With HSE06, we obtain for SrPb2O2I2 in #12 a computed E_gap of 3.29 eV.
With MACE-MPA-0 (machine-learned potential), we obtain for BSiPN4 in #146 an E_form of -0.86 eV atom⁻¹.
With r2SCAN, we obtain for Si2CN4 in Aea2 (+2.25% shear strain between [001] and [100]) a lowest q = 0 optical phonon frequency ν_opt (minus sign if imaginary) of 99.10 cm^-1, an average electronic part of the relative permittivity of 3.344 and a mean long-wavelength refractive index of 1.829.
With AM05, we obtain for Cs2Rb2NaAg3S4 in Fmm2 a mean atomic volume of 27.1 Å³/atom.
With MACE-MPA-0+D3(BJ) (machine-learned potential), we obtain for PbLa2SnO6 in #146 a c44 of 36.70 GPa, a VRH Poisson's ratio of 0.361, a polycrystalline longitudinal sound velocity of 4.546 km s⁻¹, a transverse acoustic velocity v_T in polycrystalline form of 2.120 km s⁻¹ and a Debye temperature Θ_D from the average sound velocity of 280.2 K.
With PET-OMAD-S+D3(BJ) (machine-learned potential), we obtain for SiCl3 in #148 (at 2 GPa) a lowest q = 0 optical phonon frequency ν_opt (minus sign if imaginary) of 49.80 cm^-1.
With r2SCAN, we obtain for KTlBr2 in #123 a K_0 of 18 GPa.
With r2SCAN, we obtain for ordered GaSe1.75S0.25 in #1 an E_form of -0.52 eV atom⁻¹.
With HSE12, we obtain for RuIr3 in #221 a computed E_gap of 0.00 eV.
With LDA, we obtain for CsO4Br in F-43m (on the lattice of CsO4Cl) a lowest q = 0 optical phonon frequency ν_opt (minus sign if imaginary) of 39.21 cm^-1.
Calculations on ScAl2 in #194 with PBEsol yield an ab-plane electron-phonon resistivity at room temperature of 19.86 uOhm cm, a phonon resistivity ρ_ph parallel to c at room temperature of 17.04 uOhm cm, a λ of 0.248 and an electron MFP at room temperature of 8.189 nm.
With SG4, we obtain for Mg2SiGeBi4 in #82 (remark: without LO-TO splitting) an ω_max(Γ) of 299 cm^-1.
Calculations on HgPb2Cl4 in #12 (on the lattice of HgPb2Br4) with PBEsol yield a lowest q = 0 optical phonon frequency ν_opt (minus sign if imaginary) of 10.20 cm^-1.
Calculations on Hf2ZrTi3N6 in C2/m (+1.6% uniaxial strain along [100]) with r²SCAN+SOC yield a D(E) averaged from about 0.4 eV below to about 0.4 eV above E_F of 0.389 states/eV per atom, an E(ε) − E(0) of 3.265 meV/atom and an applied uniaxial stress (σ > 0 for tension) of 6.168 GPa.
Calculations on TiNi4Cu in #216 (on the lattice of ScNi4Cu) with HSE06 yield a computed E_gap of 0.00 eV.
Calculations on IrNiSn4 in #123 with r2SCAN yield a unit-cell parameter a of 4.460 Å, a c of 6.251 Å, a calculated density of 9.690 g/cm^3 and an average nearest-neighbor distance of 2.710 Å.
With PBEsol+SOC, we obtain for HfVS2Se2 in #12 a total magnetic moment per atom of 0.17 Bohr magnetons per atom.
Calculations on Sc6YGaO12 in #148 with r2SCAN yield a low-frequency dielectric constant of 15.2.
With PBEsol, we obtain for Al2In2PAs3 in #12 (+3.6% biaxial strain in the (001) plane, other dimensions held) a D(E) averaged from about 0.2 eV below to about 0.2 eV above E_F of 0.444 states/eV per atom, an E(ε) − E(0) of 26.90 meV/atom and an average in-plane normal stress (+ tensile, − compressive) of 5.530 GPa.
With LDA, we obtain for GaAl2AsSb2 in #156 (remark: doubtful: it includes the strain energy of another functional's geometry) an E_form of -0.22 eV atom⁻¹.
Calculations on FePd3Al4 in #123 with PBEsol yield a c33 of 237.4 GPa, a c44 of 99.67 GPa, a VRH Poisson's ratio of 0.308, a polycrystalline longitudinal sound velocity of 6.115 km s⁻¹, a transverse acoustic velocity v_T in polycrystalline form of 3.222 km s⁻¹ and a Debye temperature Θ_D from the average sound velocity of 451.8 K.
Calculations on TiCuAl in #71 with PET-OMAD-S (machine-learned potential) (remark: without LO-TO splitting) yield an ω_max(Γ) of 382 cm^-1.
Calculations on Cd4Hg3S6Se in #160 with PET-MAD-S 1.6+D3(BJ) (machine-learned potential) (remark: without LO-TO splitting) yield an ω_max(Γ) of 299 cm^-1.
Calculations on hcp osmium with PET-OMAD-S (machine-learned potential) yield a c44 of 212.4 GPa, a maximum phonon frequency at Γ (simulation cell) of 224.9 cm^-1, a VRH Poisson's ratio of 0.243, a polycrystalline longitudinal sound velocity of 5.552 km s⁻¹, a transverse acoustic velocity v_T in polycrystalline form of 3.235 km s⁻¹ and a Debye temperature Θ_D from the average sound velocity of 444.6 K. When it is measured, the C44 is 259.2 GPa (single crystal, 300 K), the Poisson's ratio is 0.25 (hcp, 298 K, annealed), the longitudinal speed of sound is 5750 m/s (polycrystal, 293 K), the transverse speed of sound is 3340 m/s (hcp) and the Debye temperature is 500 K (low-temperature value).
With MS1, we obtain for Ni3Co2Cu in #164 a D(E) averaged from about 0.2 eV below to about 0.2 eV above E_F of 0.934 states/eV per atom, a spin polarisation of the electronic states near the Fermi level of -63.61 % and a highest spin magnetic moment among all atomic sites of 2.000 Bohr magnetons.
Calculations on Ti2NP in #160 (on the lattice of Ti2NAs) with LDA yield a computed E_gap of 0.00 eV.
Calculations on W2CoCu in #25 with r²SCAN+rVV10 yield a mean atomic volume of 13.1 Å³/atom.
With vdW-DF3-opt1, we obtain for BaSrPb4As4 in P2/m an E_form of -0.57 eV atom⁻¹.
Calculations on Nb8Sn in #69 with mBEEF (remark: doubtful: it includes the strain energy of another functional's geometry) yield an E_form of -0.06 eV atom⁻¹.
With r²SCAN+SOC, we obtain for KTlI2 in #160 an electron effective mass m* of 0.43 mₑ.
Calculations on B31 nickel monosilicide (-1% uniaxial strain along [100]) with HSE12 yield a D(E) averaged from about 0.2 eV below to about 0.2 eV above E_F of 0.180 states/eV per atom, an E(ε) − E(0) of 0.759 meV/atom and an applied uniaxial stress (σ > 0 for tension) of -1.607 GPa.
With r2SCAN, we obtain for SrCaSn2O6 in #44 a mean atomic volume of 13.0 Å³/atom.